First-principles data

Cs$_2$Cu$_2$ZrTe$_4$ (C222) | PET-OMat-S (machine-learned potential) | compression modulus: 21 GPa
Mg$_2$ScN (R-3m) | hybrid DFT (HSE06) | compression modulus: 64 GPa
Co$_2$Ga$_2$Sn (P-3m1) | PET-OMat-S (machine-learned potential) | compression modulus: 123 GPa
NaCrHfTe4 (Cm) | SevenNet-0 (machine-learned potential) | compression modulus: 20 GPa
BaTaP$_2$ (R-3m) | DFT (PBEsol) | compression modulus: 93 GPa
Ni$_3$Sn (I4/mmm) | PET-OMat-S (machine-learned potential) | compression modulus: 163 GPa
VNi6Ge6 (P6/mmm) | MACE-MPA-0 (machine-learned potential) | compression modulus: 149 GPa
VCoSi (R-3m) | hybrid DFT (HSE06) | compression modulus: 204 GPa
V6GaPt (Pm-3) | MACE-MPA-0 (machine-learned potential) | compression modulus: 153 GPa
K$_2$PbHfSe$_4$ (P2/m) | DFT (r2SCAN) | compression modulus: 39 GPa
MgSn$_2$PbTe$_4$ (P2/m), lattice parameters set to MgSn$_2$CdTe$_4$ values | DFT (PBEsol) | compression modulus: 59 GPa
CoCu$_6$Al (P4/mmm) | PET-OMat-S (machine-learned potential) | compression modulus: 142 GPa
Co3Pd5 (P2/m) | MACE-MPA-0 (machine-learned potential) (remark: not the ground state) | compression modulus: 167 GPa
K$_3$VTe$_4$ (I-43m) | PET-OMAD-S (machine-learned potential) | compression modulus: 15 GPa
Os$_2$BC$_3$ (Fmm2) | DFT (PBEsol) | compression modulus: 214 GPa
zirconium disilicide (P6$_4$22) | PET-OMat-S (machine-learned potential) | compression modulus: 120 GPa
La$_2$YLi$_3$O$_6$ (C2/m) | SevenNet-l3i5 (machine-learned potential) | compression modulus: 87 GPa
CaMgTl$_2$Al (I-4m2) | MACE-MPA-0 (machine-learned potential) | compression modulus: 37 GPa
AgCuIn$_2$S$_4$ (Ama2) | MACE-MPA-0 (machine-learned potential) | compression modulus: 52 GPa
InGa$_2$NSb$_2$ (Cm) | PET-OMat-S (machine-learned potential) | compression modulus: 55 GPa
La3CuZrS7 (P63) | DFT (r2SCAN) | compression modulus: 56 GPa
RuRhCo (P3m1) | PET-OMat-S (machine-learned potential) | compression modulus: 205 GPa
NiPtSi$_4$ (P2$_1$2$_1$2) | DFT (r2SCAN) | compression modulus: 153 GPa
ordered Rb$_2$MgSn$_{0.5}$Si$_{0.5}$ (Amm2) | DFT (PBEsol) | compression modulus: 14 GPa
Li$_2$BeSn (F-43m) | DFT (r2SCAN) | compression modulus: 52 GPa
ordered Hg$_{0.25}$Cd$_{0.75}$S (R3m) | Stillinger-Weber (force field) | compression modulus: 63 GPa
Cd$_2$Zn$_4$S$_5$Se (P3m1) | PET-OMat-S (machine-learned potential) | compression modulus: 59 GPa
BaSi$_4$O$_9$ (C2) | HISS | compression modulus: 166 GPa
Ti4GaC2Se (P-6m2) | MACE-MPA-0 (machine-learned potential) | compression modulus: 154 GPa
BaCaY4O8 (F-43m) | MACE-MPA-0 (machine-learned potential) | compression modulus: 107 GPa
IrPt (I41/amd) | DFT (PBEsol) | compression modulus: 340 GPa; vs measured: Ir0.5Pt0.5 (fcc solid solution, Fm-3m): bulk modulus 321 GPa (300 K, synchrotron XRD in diamond anvil cell)
Zr$_4$B$_3$C (Pm-3m) | DFT (PBEsol) | compression modulus: 184 GPa